alpha-sodium trioxovanadate(V), +0.5% (100) biaxial strain
functional: SevenNet-0 (machine-learned potential)
cell volume per atom: 15.1 A^3/atom
experiment: unstrained NaVO3 (Cc): volume = 13.74 Å³/atom (diffraction)

orthorhombic CdHgSSe in Pmm2, +3.6% (001) biaxial strain
functional: DFT (PBE)
cell volume per atom: 28.9 A^3/atom

MnP-type nickel germanide
functional: CHGNet 0.3.0 (machine-learned potential)
cell volume per atom: 13.7 A^3/atom
experiment: volume = 13.40 Å³/atom (diffraction)

antifluorite magnesium stannide, external pressure of 4 GPa
functional: SevenNet-l3i5 (machine-learned potential)
cell volume per atom: 24.3 A^3/atom
experiment: Mg2Sn (Fm-3m) at ambient pressure: volume = 25.80 Å³/atom (diffraction)

monoclinic BTO (BaTiO3) in Pm
functional: DFT (PBEsol)
cell volume per atom: 12.8 A^3/atom
experiment: BaTiO3 (R3m): volume = 12.85 Å³/atom (diffraction)

tetragonal ordered Ge0.5Sn0.5O in P4mm, external pressure of 2 GPa
functional: r2SCAN+rVV10
cell volume per atom: 14.7 A^3/atom

Hg2SeTe in P-4m2
functional: PET-OMat-S+D3(BJ) (machine-learned potential)
cell volume per atom: 32.3 A^3/atom

Ag2PbGeSe4 in Ama2
functional: DFT (r2SCAN)
cell volume per atom: 25.7 A^3/atom

orthorhombic Mn2IrCu in Pmmm, ε_[100] = +1.2%, uniaxial
functional: PET-OMat-S (machine-learned potential)
cell volume per atom: 12.9 A^3/atom

ε-iron monosilicide in P213, +0.8% (001) biaxial strain
functional: DFT (r2SCAN)
cell volume per atom: 10.8 A^3/atom

cubic bismuth monotelluride (BiTe) in Fm-3m, +1% (110) biaxial strain
functional: PET-OMAD-S (machine-learned potential)
cell volume per atom: 32.7 A^3/atom
experiment: unstrained BiTe (Fm-3m): volume = 33.85 Å³/atom (diffraction)

monoclinic ordered Ga1.5In0.5O3 in Cm
functional: GFN1-xTB (tight binding)
cell volume per atom: 11.9 A^3/atom

rocksalt tin(II) telluride, +1% (001) biaxial strain
functional: DFT (PBE)
cell volume per atom: 34.1 A^3/atom
experiment: unstrained SnTe (Fm-3m): volume = 31.45 Å³/atom (diffraction)

Fe2P-type barium iodide
functional: r2SCAN+D3(BJ)
cell volume per atom: 41.7 A^3/atom
experiment: BaI2 (Pnma): volume = 42.18 Å³/atom (diffraction)

Sc4Fe7Ge6 in Im-3m
functional: DFT (PBE)
cell volume per atom: 14.7 A^3/atom

rhombohedral Sn2CGe in R3m
functional: DFT-LDA
cell volume per atom: 21.8 A^3/atom

monoclinic SnC3O8 in C2
functional: DFT-LDA
cell volume per atom: 9.1 A^3/atom

cubic PbSb in Fm-3m
functional: WC
cell volume per atom: 30.7 A^3/atom

monoclinic Ni4AgCuSb2 in Pm
functional: DFT (PBEsol)
cell volume per atom: 13.8 A^3/atom

orthorhombic CoNi3Si8 in Cmmm
functional: MS2
cell volume per atom: 12.8 A^3/atom

trigonal InGa4BN6 in P3m1
functional: DFT (PBEsol)
cell volume per atom: 11.1 A^3/atom

titanium mononitride (TiN), ε_[001] = +0.5%, uniaxial
functional: GFN1-xTB (tight binding)
cell volume per atom: 9.2 A^3/atom
experiment: unstrained TiN (Fm-3m): volume = 9.49 Å³/atom (diffraction)

stannite Cu2CdGeSe4 in I-42m
functional: DFT (PBEsol)
cell volume per atom: 22.7 A^3/atom

trigonal NbMo3N4 in P-3m1
functional: PET-MAD-S 1.6 (machine-learned potential)
cell volume per atom: 10.2 A^3/atom